formula	symmetry	functional	enthalpy of formation [eV per atom]	experiment
Cs2AgInCl6 double perovskite	Fm-3m	HSE06	-1.53	-
half-Heusler GdPdBi	-	vdW-DF3-opt2	-0.94	-
monoclinic TlGaSe2	C2/c	BEEF-vdW	-0.61	-
B2 PdIn	-	r2SCAN0	-0.76	formation enthalpy -122.8 kJ/mol (powder, 320 K, liquid-tin solution calorimetry)
cubic USi₃	No. 221	vdW-DF3-opt2	-0.37	formation enthalpy -130.6 kJ/mol (298 K)
rhombohedral CuCrO₂	No. 166	B3LYP	-1.86	formation enthalpy -670.8 kJ/mol, or -1.738 eV/atom (delafossite 3R, powder, 298 K, third-law analysis of literature emf data with measured heat capacity)
monoclinic KYbSiS₄	No. 4	vdW-DF-cx	-1.33	-
Th3P4-type La₃Te₄	-	BLYP	-1.60	-
triclinic FeGe(OH)₆	No. 1	rVV10	-1.20	-
orthorhombic KV₂O₄(IO₃)₃	No. 46	SCAN	-1.33	-
orthorhombic Pd(IO₃)₂	No. 61	r2SCAN+D3	-0.32	-
GdAg2	I4/mmm	HSEsol	-0.28	-